Computed values

According to HISS, Ca₂La₄Sn₂CN [I4/mmm, no. 139] (remark: without LO-TO splitting) has a highest optical phonon frequency at Γ of 421 cm⁻¹.
At the HSE06+D3(BJ) level, AsBi₃P₂ [Cm, no. 8] shows a mean atomic volume of 25.8 Å3/atom.
At the DFT-HSE06 level, Zr₂RuIn [P4/mmm, no. 123] (at a pressure of 4 GPa) (remark: without LO-TO splitting) shows a highest optical phonon frequency at Γ of 221 cm⁻¹.
At the HSE06@PBE level, Al₂BP₃ [I4̄m2, no. 119] shows a computed electronic band gap of 1.61 eV.
According to HSEsol+SOC, MgCuAl [P-62m] has a density of states N(E) averaged over approximately EF ± 0.2 eV of 0.288 states/eV per atom.
According to MACE-MPA-0 (machine-learned potential), ordered In₀.₆₂₅Al₀.₃₇₅P [Cm, no. 8] (at the lattice parameters of In₅Al₃As₈) has a lowest optical phonon frequency at Γ (imaginary shown as negative) of 54.11 cm⁻¹.
According to PET-OMAD-S (machine-learned potential), ordered Cs₀.₅Rb₀.₅MgSb [P4mm, no. 99] has an enthalpy of formation of -0.60 eV per atom.
At the MACE-MPA-0 (machine-learned potential) level, Co3CuAl2 [P4mm] (remark: without LO-TO splitting) shows a highest optical phonon frequency at Γ of 292 cm⁻¹.
Experimentally, unstrained WO3 (P4/ncc) has a volume of 13.74 Å³/atom (diffraction). At the HISS level, tetragonal WO3 [P4/ncc] (+2% biaxial strain in the (001) plane) shows a mean atomic volume of 13.9 Å3/atom.
According to optB86b-vdW, NiCuTe [F4̄3m, no. 216] (under biaxial strain of -3% in the (001) plane) has a mean atomic volume of 16.5 Å3/atom.
At the PET-OMat-S (machine-learned potential) level, IrPS [P2₁3, no. 198] shows an enthalpy of formation of -0.75 eV per atom.
In the lab, unstrained Ba3Nb2O8 (R-3m) shows a volume of 17.29 Å³/atom (diffraction). According to SevenNet-0 (machine-learned potential), palmierite-type Ba3Nb2O8 [R-3m] (-3% biaxial strain in the (10-10) plane) has a mean atomic volume of 17.8 Å3/atom.
According to DFT (LDA), MgBi2O6 [P42/mnm] has a mean atomic volume of 12.7 Å3/atom.
At the DFT-PBEsol level, Sn2Ta3SbO12 [P1] shows a mean atomic volume of 12.9 Å3/atom.
According to r2SCAN0, Zn₃Pb₃Se₅Te [P3m1, no. 156] (at the lattice parameters of Zn₃Hg₃Se₅Te) has a computed electronic band gap of 1.62 eV.
At the DFT-PBEsol level, WVGeSi₃ [Cm, no. 8] shows a lowest optical phonon frequency at Γ (imaginary shown as negative) of 167.1 cm⁻¹, an EPC constant λ of 0.193 and an electronic mean free path at T = 300 K of 11.54 nm.
According to optPBE-vdW, Hf₆Nb₂VIn₃ [Cmmm, no. 65] has a computed electronic band gap of 0.00 eV.
At the DFT-PBEsol level, rock-salt HfN [Fm3̄m, no. 225] (shear strain of +3.6% between the [110] and [001] directions) shows a lowest optical phonon frequency at Γ (imaginary shown as negative) of 498.2 cm⁻¹, an EPC constant λ of 0.708 and an electronic mean free path at T = 300 K of 6.131 nm.
At the DFT-r2SCAN level, ZrV2C2 [Immm] (on the lattice of ZrTa2C2) shows an EPC constant λ of 0.273 and an electronic mean free path at T = 300 K of 6.760 nm.
At the rVV10 level, Nb3VS10 [Pm] shows an average distance from the S site to the atoms in its nearest-neighbour shell of 2.386 angstrom.
At the PET-OMat-S (machine-learned potential) level, Y₂ScZn [P4mm, no. 99] shows a Hill shear modulus of 27.86 GPa, a VRH-averaged elastic modulus E of 69.97 GPa, a C11 of 77.34 GPa, a C12 of 35.23 GPa, a C13 of 33.30 GPa and a C33 of 71.78 GPa.
According to DFT (LDA), BaSr3H4N4 [Imm2] has a computed electronic band gap of 1.13 eV.
At the DFT (LDA) level, SnSi₄C [Imm2, no. 44] (at a pressure of 12 GPa) shows a lowest optical phonon frequency at Γ (imaginary shown as negative) of 75.21 cm⁻¹.
According to B1WC, Te₄As₃PSe₂ [Cm, no. 8] (remark: doubtful: it includes the strain energy of another functional's geometry) has an excess enthalpy over a mechanical mixture of R3̄m Te₂As₂Se and R3̄m Te₂P₂Se of 3.904 meV per atom.